Calculated properties

Q: What does GGA-PBEsol give for CN2NbTi2 (space group P3m1)?
A: The volume is 9.9 Å³ per atom.

Q: What does GGA-PBE give for hexagonal-diamond Ge (space group P63/mmc) (+1.2% biaxial strain in the (10-10) plane)?
A: The volume is 24.5 Å³ per atom.
In the lab, unstrained Ge (Fd-3m) shows a volume of 22.64 Å³/atom (298 K, diffraction).

Task: estimate the GGA-PBE result for Au2S (space group Pn-3m) (remark: doubtful).
Answer: volume 25.1 Å³ per atom
Experimentally, it has a volume of 21.09 Å³/atom (diffraction).

Q: What does GGA-PBE give for α-CTa2 (space group P-3m1)?
A: The volume is 14.0 Å³ per atom.
Measurements on it find a volume of 13.77 Å³/atom (293 K, diffraction).

Q: What does SevenNet-l3i5 (machine-learned potential) give for Sc2TiAlO6 (space group P4/mmm)?
A: The volume is 10.6 Å³ per atom.

Task: estimate the r²SCAN result for MgZnGe2O6 (space group R3).
Answer: volume 9.8 Å³ per atom

Q: What does RPBE give for hawleyite (CdS) (+0.75% uniaxial strain along [111])?
A: The volume is 27.2 Å³ per atom.
Experimentally, unstrained CdS (F-43m) has a volume of 24.81 Å³/atom (diffraction).

Q: What does MACE-MPA-0 (machine-learned potential) give for Ba2LaO6Ta (space group Pmm2) (at 2 GPa)?
A: The volume is 18.3 Å³ per atom.

Task: estimate the PBE+D3 result for WZ AsGa.
Answer: volume 23.5 Å³ per atom
As measured, AsGa (F-43m) has a volume of 22.59 Å³/atom (diffraction).

Task: estimate the GGA-PBEsol result for CsCl-type AlSc (-1.5% biaxial strain in the (001) plane).
Answer: volume 18.6 Å³ per atom

Q: What does GGA-PBE give for Ni3PtSi4 (space group Pm) (-1% biaxial strain in the (100) plane)?
A: The volume is 12.9 Å³ per atom.

Task: estimate the PET-MAD-S 1.6 (machine-learned potential) result for Co2HfMoSi2 (space group Pmc21).
Answer: volume 13.2 Å³ per atom

Q: What does GGA-PBEsol give for AuBi (space group P4/mmm)?
A: The volume is 23.0 Å³ per atom.

Task: estimate the r²SCAN result for rock-salt CZr (space group Fm-3m).
Answer: volume 13.1 Å³ per atom
Experimentally, it has a volume of 12.98 Å³/atom (298 K, diffraction).

Task: estimate the rev-vdW-DF2 result for N3Nb2Ta (space group P-6m2).
Answer: volume 10.8 Å³ per atom

Q: What does revPBE give for AsIn3Sb2 (space group Imm2)?
A: The volume is 35.2 Å³ per atom.

Task: estimate the MACE-MPA-0 (machine-learned potential) result for B2 CoHf (space group Pm-3m) (remark: not the ground state).
Answer: volume 15.6 Å³ per atom
In the lab, it shows a volume of 15.84 Å³/atom (diffraction).

Q: What does r²SCAN give for MgTe2Zn (space group P3m1)?
A: The volume is 31.1 Å³ per atom.

Task: estimate the GGA-PBE result for Ba2TiNbO6 (space group P4/mmm) (-2% biaxial strain in the (001) plane).
Answer: volume 13.2 Å³ per atom

Q: What does PET-OMat-S (machine-learned potential) give for AgCu2Ga (space group F-43m)?
A: The volume is 14.2 Å³ per atom.

Q: What does DFT-LDA give for HfO4Zr (space group P-4m2) (+0.8% biaxial strain in the (001) plane)?
A: The volume is 10.8 Å³ per atom.

Task: estimate the DFT-LDA result for LaMn3Si2 (space group P6/mmm) (spins ferromagnetic).
Answer: volume 14.9 Å³ per atom

Task: estimate the GGA-PBE result for AsTaTe4 (space group Cmmm) (at 0.5 GPa).
Answer: volume 30.9 Å³ per atom

Task: estimate the SevenNet-l3i5 (machine-learned potential) result for SrCu2O2 (space group I41/amd).
Answer: volume 15.0 Å³ per atom